Simulation summary

Calculations on La7Nb24VO72 (No. 1) with r2SCAN (remark: the magnetic order is undecided) yield a magnetic moment of 0.0 μB per atom.

Calculations on Y8Sc24N32Br (No. 1) (nonmagnetic calculation) with r2SCAN yield an E_f of -2.0 eV/atom.

With r2SCAN, we obtain for Cu2ZnIn2S5 (Cm) a crystal density of 4.63 g/cm³, an energy relative to competing phases of 12 meV/atom and an energy of cohesion of 3.57 eV/atom.

With HSE06, we obtain for MgSeO3 (No. 15) a magnetic moment of 0.0 μB per atom.

With RPBE, we obtain for the (101) surface of MgPd14Sb (P4/mmm) a DFT (RPBE) adsorption energy for H* of -0.48 eV, a DFT (RPBE) adsorption energy for O* of 1.06 eV and a RPBE adsorption energy of H relative to that of O of -1.54 eV.

Calculations on Ti3Pd4Zn4 (Immm) with r2SCAN yield a V/N of 15 Å³/atom.

With r2SCAN+rVV10, we obtain for the spinel Y2CdSe4 (310) surface a surface energy γ of 0.8 J m⁻².

With DD-r2SCANH with spin-orbit coupling, we obtain for Bi2Ga4O9 (No. 18) a DD-r²SCANH Eg(min. direct) − Eg(fundamental) of 0.07 eV.

With r2SCAN+rVV10, we obtain for PmBr3 (No. 194) a crystal density of 4.13 g/cm³ and an energy relative to competing phases of 137 meV/atom. Experimentally, PmBr3 (Cmcm) has a density of 5.4 g/cm³ (298 K).

With r2SCAN, we obtain for ordered Mg0.8Cd0.2S (No. 119) a crystal density of 2.65 g/cm³, an energy relative to competing phases of 27 meV/atom and an energy of cohesion of 3.75 eV/atom.

Calculations on Sc2O2S (No. 194) with r2SCAN+rVV10 yield a bulk modulus of 154 GPa.

Calculations on Cd(SH)Cl (No. 186) with HSE06 yield a calculated band-gap energy of 3.7 eV.

Calculations on the (100) surface of CuCdIn4 (P4/mcc) with r2SCAN yield an electron work function of 4.2 eV.

Calculations on Fe at an interstitial site in ZnBeGe2N4 (No. 82) with r2SCAN yield a ΔV_rel(Fe_i) of 18.0 Å^3 and a total magnetic moment of the cell with one extra Fe atom relative to the pristine cell of 2 μ_B.

Calculations on the (10-13) surface of C40 TaSi2 (P6222) with r2SCAN yield a surface energy γ of 2.4 J m⁻².

With DD-r2SCANH with spin-orbit coupling, we obtain for wolframite-type GaTaO4 a calculated band-gap energy of 6.0 eV. As measured, GaTaO4 (P2/c) has a band gap of 4.61 eV (powder, diffuse reflectance).

With derived from a search for surface states (r2SCAN+rVV10), we obtain for ordered Hg0.2Zn0.8S (No. 82) (remark: may differ on a face or cut of like energy) a fraction of the bulk semilocal band gap retained at the surface of 99 %.

Calculations on HfRuGe (No. 189) with r2SCAN yield an E_f of -0.8 eV/atom.

With HSE06, we obtain for MgScAlO4 (No. 10) a calculated band-gap energy of 6.0 eV.

Calculations on the Ag2SiP2 (101) surface (No. 122) with r2SCAN (remark: perhaps lowered by a distortion) yield a surface energy γ of 0.0 J m⁻².

With r2SCAN, we obtain for Co8Al (No. 139) an E_f of -0.1 eV/atom.

With r2SCAN, against HSE06's band edges, we obtain for F at an interstitial site in pyrochlore Sc2Si2O7 (No. 227) an EC − ED of 3.99 eV, a deepest defect energy level (above the VBM or below the CBM, whichever is closer) of 1.68 eV and an acceptor energy level EA measured from the top of the valence band of 1.68 eV.

Calculations on Cd2SnGeP4 (No. 82) with HSE06 yield a calculated direct band gap of 1.40 eV and a bandgap calculated with spin–orbit coupling (SOC) of 1.39 eV.

Calculations on CuIn2Ga2Sb2PTe2 (No. 119) with r2SCAN yield a high-frequency dielectric constant ε∞ (r2SCAN) of 14.73.